First-principles data

We ran BEEF-vdW on hexagonal V₂GaB (space group P6₃/mmc) and found that its theoretical band gap is 0.00 eV.
We ran HSE06 on tetragonal NaBaCdAs (space group P4/nmm) (on the lattice of NaBaCdSb) and found that its theoretical band gap is 0.00 eV.
We ran HSE06 on orthorhombic K₂SI₃Br₃ (space group Fmm2) (+1.6% biaxial strain in the (001) plane) and found that its theoretical band gap is 1.53 eV.
When SrNiO3 (space group P63mc) (-2.25% biaxial strain in the (11-20) plane) is calculated with HSE06, the theoretical band gap is 3.05 eV.
We ran PBEsol+DMFT on tetragonal Sr₂CuO₂ClBr (space group I4mm) and found that its theoretical band gap is 1.62 eV.
When L12 CrPd₃ (+1.6% biaxial strain in the (001) plane) is calculated with HSE06, the theoretical band gap is 0.00 eV.
We ran HSE06 on tetragonal Sr₂Pd₄As₃Pb (space group P4̄m2) and found that its theoretical band gap is 0.00 eV.
We ran HSE06 on rhombohedral CrF₆ (space group R3̄) and found that its theoretical band gap is 3.39 eV.
When hexagonal ordered GaTe₀.₅Se₀.₅ (space group P6₃mc) is calculated with HSE06+D3, the theoretical band gap is 1.32 eV. As measured, GaTe0.5Se0.5 (alloy, monoclinic, C2/m) has a band gap of 1.8 eV (nanostructure, photoluminescence).
When L12-ordered CrPt₃ is calculated with HSE06, the theoretical band gap is 0.00 eV.
When Ni3Co (space group P63/mmc) (+2.4% biaxial strain in the (0001) plane, other dimensions held) is calculated with PBEsol+DMFT, the theoretical band gap is 0.00 eV.
When orthorhombic Cd₃HgS₃Se (space group Amm2) is calculated with HSE06, the theoretical band gap is 1.36 eV.
When wurtzite InP (space group P63mc) (-2.4% biaxial strain in the (10-10) plane) is calculated with vdW-DF3-opt2, the theoretical band gap is 0.59 eV. In the lab, InP (P63mc) shows a band gap of 1.42 eV (nanostructure, 300 K, photoluminescence).
We ran HSE06+D3 on tetragonal CClN (space group I4mm) and found that its theoretical band gap is 7.12 eV.
We ran r²SCAN on monoclinic ZrNb₄N₅ (space group C2/m) and found that its theoretical band gap is 0.00 eV.
We ran GGA-PBEsol on hexagonal La₃CoInS₇ (space group P6₃) (spins alternating (0001) planes) and found that its theoretical band gap is 0.30 eV.
We ran HLE17 on BaLaFe2O5 (space group P4/mmm) and found that its theoretical band gap is 0.00 eV.
When tetragonal Hg₂PbSiAs₄ (space group I4̄2m) is calculated with HSE06, the theoretical band gap is 0.00 eV.
We ran vdW-DF2 on C4H8N10S8 (space group P-1) and found that its theoretical band gap is 1.02 eV.
When monoclinic ZrTi₂PdNi₃P₄ (space group Pm) (+3% biaxial strain in the (001) plane, other dimensions held) is calculated with r²SCAN, the theoretical band gap is 0.00 eV.
We ran r²SCAN+rVV10 on orthorhombic Ti₃TaMn₄ (space group Pmmm) and found that its theoretical band gap is 0.00 eV.
We ran PBEsol+DMFT on Ni2CuAuSe8 (space group C2/m) (on the lattice of Ni2CuAuTe8) and found that its theoretical band gap is 0.00 eV.
When ZrSnPtSe6 (space group P3m1) (+3% biaxial strain in the (0001) plane, other dimensions held) is calculated with HSE06+D3, the theoretical band gap is 0.59 eV.
We ran DD-RSH-CAM on triclinic C₁₀H₁₄O₄Pt (space group P1̄) (at 4 GPa) and found that its theoretical band gap is 4.95 eV.
When trigonal Hf₃PtTe₈ (space group P3̄m1) is calculated with r²SCAN, the theoretical band gap is 0.00 eV.
We ran GGA-PBEsol on orthorhombic NaCuZrO₃ (space group Cmcm) and found that its theoretical band gap is 2.37 eV.
When monoclinic BaAgBiTe₃ (space group P2₁/m) is calculated with GGA-PBEsol, the theoretical band gap is 0.68 eV.
We ran GGA-PBEsol on Cr2Ru5Rh5 (space group P4mm) (P4mm order with 62% unlike pairs) and found that its theoretical band gap is 0.00 eV.
We ran LDA on tetragonal Sc₂Pd₃Ag (space group P4mm) (+2% biaxial strain in the (001) plane, other dimensions held) and found that its theoretical band gap is 0.00 eV.
When tetragonal Pb₂Sn₂SeS₃ (space group I4/mmm) is calculated with LDA, the theoretical band gap is 0.00 eV.
We ran r²SCAN on orthorhombic Rh₂₁PdPt₂ (space group Immm) and found that its theoretical band gap is 0.00 eV.
We ran DD-RSH-CAM on rhombohedral LiNCO (space group R3m) and found that its theoretical band gap is 8.79 eV.